Computed values

Q: What does r2SCAN give for YbNi2Si2 (I4/mmm) (remark: doubtful: two programs disagree under PBEsol)?
A: The cell length a is 3.917 angstrom, the c-axis length is 9.557 angstrom and the minimum first-shell coordination distance d_min of Yb is 3.027 angstrom.

Task: estimate the PBEsol result for ZnSe (R3m).
Answer: cell length a 3.981 angstrom, c-axis length 58.63 angstrom, ρ 5.362 g/cc and average nearest-neighbor distance ⟨dNN⟩ 2.439 angstrom
Measurements on ZnSe (cubic, F-43m) find a density of 5.26 g/cm³.

Task: estimate the r2SCAN result for MgCd3S2Se2 (Fmm2).
Answer: cell length a 8.412 angstrom, unit-cell edge length b 8.431 angstrom, c-axis length 11.89 angstrom, ρ 4.596 g/cc and average nearest-neighbor distance ⟨dNN⟩ 2.524 angstrom

Task: estimate the r2SCAN result for ZnGeO3 (Amm2) (uniaxial strain ε = +2.4% along [010]).
Answer: cell length a 2.996 angstrom, unit-cell edge length b 5.701 angstrom, c-axis length 8.361 angstrom, ρ 4.326 g/cc, average nearest-neighbor distance ⟨dNN⟩ 1.805 angstrom and minimum first-shell coordination distance d_min of Ge 1.731 angstrom

Task: estimate the HSE06 result for ZnIn2Se4 (P-42m).
Answer: cell length a 5.807 angstrom, c-axis length 5.735 angstrom, ρ 5.245 g/cc, average nearest-neighbor distance ⟨dNN⟩ 2.522 angstrom, minimum first-shell coordination distance d_min of In 2.603 angstrom and d_max from In to its first coordination shell 2.603 angstrom
Experiment gives ZnIn2Se4 (defect chalcopyrite, I-4) a density of 5.44 g/cm³.

Task: estimate the r2SCAN result for Mg2OS (Pmmn) (pressure: 2 GPa).
Answer: cell length a 3.489 angstrom, unit-cell edge length b 3.970 angstrom, c-axis length 7.804 angstrom, ρ 2.970 g/cc, average nearest-neighbor distance ⟨dNN⟩ 2.132 angstrom and minimum first-shell coordination distance d_min of S 2.520 angstrom

Q: What does HSE06 give for scheelite LuNbO4 (I41/a)?
A: The cell length a is 5.138 angstrom, the c-axis length is 10.85 angstrom, the ρ is 7.697 g/cc and the average nearest-neighbor distance ⟨dNN⟩ is 1.935 angstrom.

Q: What does r2SCAN+rVV10 give for TiWSSe3 (P3m1)?
A: The cell length a is 3.352 angstrom, the c-axis length is 12.77 angstrom, the ρ is 6.695 g/cc and the average nearest-neighbor distance ⟨dNN⟩ is 2.501 angstrom.

Q: What does r2SCAN give for Na2Li2SrP2 (R-3m)?
A: The cell length a is 4.444 angstrom, the c-axis length is 25.53 angstrom, the ρ is 2.389 g/cc and the average nearest-neighbor distance ⟨dNN⟩ is 2.766 angstrom.

Q: What does r2SCAN give for Pt5In (P-62m) (biaxial ε∥ = -1.6%, (0001) plane)?
A: The cell length a is 4.799 angstrom, the c-axis length is 4.746 angstrom, the ρ is 19.12 g/cc, the average nearest-neighbor distance ⟨dNN⟩ is 2.751 angstrom, the minimum first-shell coordination distance d_min of Pt is 2.730 angstrom and the d_max from Pt to its first coordination shell is 2.889 angstrom.

Task: estimate the r2SCAN result for Mn3FeB4 (Pm).
Answer: cell length a 4.091 angstrom, unit-cell edge length b 2.943 angstrom, c-axis length 5.495 angstrom, ρ 6.624 g/cc, average nearest-neighbor distance ⟨dNN⟩ 1.973 angstrom and β (conventional cell) 90.04 deg

Q: What does r2SCAN give for Bi2WO6 (Aea2) (pressure: 8 GPa)?
A: The cell length a is 5.417 angstrom, the unit-cell edge length b is 15.82 angstrom, the c-axis length is 5.375 angstrom, the ρ is 10.06 g/cc, the average nearest-neighbor distance ⟨dNN⟩ is 1.988 angstrom and the d_max from W to its first coordination shell is 1.858 angstrom.
When Bi2WO6 (Aea2) is measured, a = 5.461 Å (nanostructure, powder XRD, on the paper's own axes). When Bi2WO6 (Pca21) at ambient pressure is measured, the density is 9.5 g/cm³.